| crystal | space group | method | result | experimental value |
|---|---|---|---|---|
| B2 IrAl | Pm-3m, no. 221 | PBE0 | unit cell dimension a 2.984 Å | a = 2.983 Å (CsCl type) |
| sillenite bismuth silicon oxide | - | DFT (r2SCAN) | unit cell dimension a 10.151 Å | a = 10.104 Å (sillenite, single crystal) |
| orthorhombic lead tetraborate (PbB4O7) | Pmn21, no. 31 | optB88-vdW | unit cell dimension a 10.900 Å; cell length b 4.481 Å; c-axis lattice parameter 4.273 Å | a = 10.86, b = 4.463, c = 4.251 Å (293 K, diffraction, on the paper's own axes) |
| monoclinic Sr2CaWO6 | - | PBE0 | unit cell dimension a 5.751 Å; cell length b 5.877 Å; c-axis lattice parameter 10.017 Å; ∠(a, c) 125.20 deg | a = 5.77, b = 5.854 Å (powder X-ray diffraction, on the paper's own axes) |
| rocksalt europium(II) selenide | - | DFT (PBE) | unit cell dimension a 6.109 Å | a = 6.195 Å |
| TiAl3-type TaPd3 | - | rVV10 | unit cell dimension a 3.957 Å; c-axis lattice parameter 8.130 Å | a = 3.88, c = 7.978 Å (D022) |
| cubic Laves phase yttrium dialuminide | - | vdW-DF-cx | unit cell dimension a 7.830 Å | a = 7.863 Å (powder XRD) |
| c-indium(III) oxide | - | BLYP | unit cell dimension a 10.400 Å | a = 10.117 Å (cubic bixbyite) |
| red bronze KMo3O9 | - | r2SCAN+D4 | unit cell dimension a 14.347 Å; cell length b 7.653 Å; c-axis lattice parameter 6.376 Å; ∠(a, c) 92.47 deg | - |
| tetragonal AIS | - | revPBE+D3 | unit cell dimension a 5.857 Å; c-axis lattice parameter 11.211 Å | a = 5.828, c = 11.19 Å (chalcopyrite, L.T., 298 K) |
| monoclinic YCd4O(BO3)3 | Cm, no. 8 | vdW-DF2 | unit cell dimension a 8.126 Å; cell length b 16.188 Å; c-axis lattice parameter 3.574 Å; ∠(a, c) 100.18 deg | - |
| L12 ZrRh3 | Pm-3m, no. 221 | optB86b-vdW | unit cell dimension a 3.929 Å | a = 3.927 Å (diffraction) |
| tetragonal Cd12Ge17B8O58 | P-4, no. 81 | optB88-vdW | unit cell dimension a 15.079 Å; c-axis lattice parameter 4.744 Å | a = 14.928, c = 4.697 Å (293 K, diffraction) |
| monoclinic K2Sn2S5 | C2/c, no. 15 | vdW-DF2 | unit cell dimension a 11.545 Å; cell length b 7.895 Å; c-axis lattice parameter 11.990 Å; ∠(a, c) 107.83 deg | - |
| YSAG (yttrium scandium aluminum garnet) | - | r2SCAN+D3 | unit cell dimension a 12.297 Å | a = 12.271 Å (garnet) |
| monoclinic indium niobate (InNbO4) | P2/c, no. 13 | optB86b-vdW | unit cell dimension a 4.867 Å; cell length b 5.825 Å; c-axis lattice parameter 5.169 Å; ∠(a, c) 91.02 deg | a = 4.836, b = 5.771, c = 5.144 Å (powder X-ray diffraction, on the paper's own axes) |
| hematite (iron(III) oxide) | - | MS2 | unit cell dimension a 4.831 Å; c-axis lattice parameter 13.056 Å | a = 5.038, c = 13.78 Å (α (hematite), powder, X-ray diffraction) |
| matlockite-type lead bromofluoride | - | DFT-LDA | unit cell dimension a 4.102 Å; c-axis lattice parameter 7.382 Å | a = 4.19, c = 7.61 Å (E0_1 type) |
| AuCu3-type LuPt3 | - | vdW-DF3-opt2 | unit cell dimension a 4.054 Å | a = 4.027 Å (diffraction) |
| Ruddlesden-Popper Sr2TiO4 | I4/mmm | optB88-vdW | unit cell dimension a 3.898 Å; c-axis lattice parameter 12.623 Å | a = 3.885, c = 12.59 Å (powder diffraction) |
| D03 Fe3Ga | - | r2SCAN0 | unit cell dimension a 5.895 Å | a = 5.812 Å |
| hexagonal sodium antimonide | - | vdW-DF3-opt2 | unit cell dimension a 5.314 Å; c-axis lattice parameter 9.442 Å | a = 5.355, c = 9.496 Å (Na3As type) |
| tetragonal vanadyl molybdate (VMoO5) | P4/n, no. 85 | DFT (r2SCAN) | unit cell dimension a 6.649 Å; c-axis lattice parameter 4.317 Å | a = 6.608, c = 4.265 Å |
| dioptase (CuSiO3·H2O) | - | vdW-DF3-opt2 | unit cell dimension a 14.635 Å; c-axis lattice parameter 7.780 Å | a = 14.566, c = 7.778 Å (dioptase, single crystal, X-ray diffraction) |